First-principles data

Compound	Symmetry	Method	Remark	Formation energy from the elements [eV atom⁻¹]	experiment
La2Pt8NiPd	P63/mmc	MACE-MPA-0 (machine-learned potential)	-	-0.7	-
Zn4O3Te	I-42m	hybrid DFT (HSE06)	-	-1.1	-
TaTi2	Fd-3m	DFT (r2SCAN)	-	0.2	-
Ge2Mg3ZnO6	P4mm	r2SCAN+rVV10	-	-1.8	-
Ta2Ru2Al	P4/mbm	DFT-PBEsol	-	-0.2	-
Hf3VN	C2/m	mBEEF	doubtful: it includes the strain energy of another functional's geometry	-0.6	-
KAsO3	Immm	MACE-MPA-0 (machine-learned potential)	-	-1.5	-
2H-MoTe2	P63/mmc	DFT (r2SCAN)	doubtful: it includes the strain energy of another functional's geometry	-0.3	MoTe2 (P21/m): formation enthalpy = -84 kJ/mol (powder, 298.15 K, quoted from O'Hare and Hope)